Computed values

Calculations on NaPF6 in Fm-3m with DFT-PBEsol yield an a of 7.818 angstrom, a calculated density of 2.335 g/cm^3 and a mean nearest-neighbor separation of 1.708 angstrom. Measurements on NaPF6 (Fm-3m) find a = 7.614 Å (diffraction) and a density of 2.369 g/cm³ (298 K).
Calculations on Cu2O in Pn-3m (+1.5% biaxial strain in the (001) plane, other dimensions held) with DFT-r2SCAN yield a theoretical band gap Eg of 0.73 eV. As measured, unstrained Cu2O (Pn-3m) has a band gap of 2.17 eV (0 K).
Calculations on fcc Cu with DFT (LDA) yield a cell volume per atom of 11.1 Å³ per atom. Measurements on it find a volume of 11.81 Å³/atom (diffraction).
Calculations on hexagonal ZrMoS4 in No. 187 with PBE+D3(BJ) yield a cell volume per atom of 19.3 Å³ per atom.
With GFN1-xTB (tight binding), we obtain for trigonal ordered Si0.5Ge0.5 in No. 156 a Hill-averaged shear modulus GH of 37.23 GPa, a modulus of elasticity (Hill average) of 96.18 GPa, an elastic modulus C11 of 132.8 GPa, an elastic modulus C12 of 55.23 GPa and an elastic modulus C13 of 41.33 GPa.
Calculations on Sr3HfTi2O9 in P4/mmm (+0.8% biaxial strain in the (110) plane) with TPSS yield a theoretical band gap Eg of 1.84 eV.
Calculations on cubic KNbO3 in No. 221 with GW (G₀W₀@LDA) yield a theoretical minimum direct band gap of 3.331 eV.
With DFT-r2SCAN, we obtain for monoclinic Pt3PdGe4 in No. 6 (+2% uniaxial strain along [010]) a cell volume per atom of 16.5 Å³ per atom.
Calculations on orthorhombic BaPbZr2O6 in No. 38 with DFT-PBEsol (remark: without LO-TO splitting) yield a highest phonon wavenumber at q = 0 (without LO–TO splitting) of 720 1/cm.
With DFT-PBEsol, we obtain for hexagonal Y2MnFeO6 in No. 187 (at 8 GPa) (remark: not the ground state) a highest spin moment of any atom of 3.043 μB.
Calculations on tetragonal RhPt in No. 123 (+1.6% biaxial strain in the (110) plane) with DFT-PBEsol yield an out-of-plane strain normal to (110) of -1.768 %.
Calculations on monoclinic SbFeO2F2 in No. 15 (at 6 GPa) with DFT-PBEsol yield a cell volume per atom of 12.0 Å³ per atom. Experimentally, SbFeO2F2 (C2/c) at ambient pressure has a volume of 13.15 Å³/atom (293 K, diffraction).
With DFT-PBEsol, we obtain for a sheet of HfTiS2Se2 (+0.5% biaxial strain in its plane) a mean nearest-neighbor separation of 2.491 angstrom, a geometric thickness (center to center of the outermost atoms) of 3.235 angstrom, a shortest Se–X distance (X in the first shell) of 2.563 angstrom and a first-shell Se bond distance (max.) of 2.634 angstrom.
Calculations on Pb2TiSnO6 in P4mm with revPBE yield a theoretical minimum direct band gap of 2.121 eV.
Calculations on monoclinic MgNa2SnSe4 in No. 12 (on the lattice of MgAg2SnSe4) with DFT-PBE yield a mean nearest-neighbor separation of 2.745 angstrom and an avg. NN distance at the Na site (6 neighbors) of 2.922 angstrom.
With DFT (LDA), we obtain for MoSeTe in Pm a theoretical band gap Eg of 0.71 eV.